Simulation summary

* ZnGaAlGeN4 (#82): DFT (r2SCAN) B0 196 GPa
* Pd2PtP4S2 (#14): r2SCAN+rVV10 B0 85 GPa
* Fe5AlSi4 (P4/mmm): DFT (r2SCAN) mean atomic volume 10.4 Å³/atom
* Mo4N2H (#164), spin-orbit: if heavy: anisotropic Eliashberg theory in r2SCAN superconducting transition temperature from anisotropic Eliashberg theory in r2SCAN, including any correction for spin-orbit coupling 0.4 K
* In3GaO6 (#206): hybrid DFT (HSE06) calculated energy gap 2.79 eV
* LaN (I4mm): DFT (r2SCAN) mean atomic volume 18.8 Å³/atom [experiment: LaN (Fm-3m): volume 18.50 Å³/atom (diffraction)]
* nickel(II) chlorate (Ni(ClO3)2) (#4): r2SCAN+U (remark: the magnetic order is undecided) magnetization M 0.22 μB/atom
* Cd2Al2Te5 (C2): hybrid DFT (HSE06) calculated direct band gap 2.31 eV
* Y2VO5 (C2/c): r2SCAN+DMFT at 600 K with no U on the anions photon energy at which an insulator's DMFT absorption coefficient reaches 5 μm⁻¹ 4.1 eV, DMFT-calculated solar absorptivity at a film thickness of 200 nm 23 %, DMFT-calculated linear absorption coefficient for 633 nm light 2.3 per μm, R(633 nm) from DMFT 13 %
* Li2ZnAl2(CN2)5 (#20): B3LYP formation energy per atom -0.47 eV atom⁻¹
* yttrium tetraboride (YB4) (#127), (2 2 1) face: DFT (r2SCAN) work function φ 3.99 eV [experiment: YB4 (phase not stated): work function 3.2 eV (1530 to 1890 K, Richardson value, powder cathode on Ta after conditioning, thermionic emission)]
* YSb3Se6 (#31): DFT (r2SCAN) mean atomic volume 27.9 Å³/atom
* KSc2ZrO2N2 (#166): r2SCAN+rVV10 mean atomic volume 12.6 Å³/atom
* KPtSi2P (#107): DFT (PBEsol) crystal density 5.96 g/cm3, E_compound − E_competing phases 146 meV atom⁻¹, Fermi-level density of states 0.35 per eV per atom
* CdZnInSbTe2 (#9): DFT (r2SCAN) ε∞ (r2SCAN) 9.25
* (30-32)-oriented Pb2GeO6 surface (#150): DFT (r2SCAN) γ_surf 0.99 J/m^2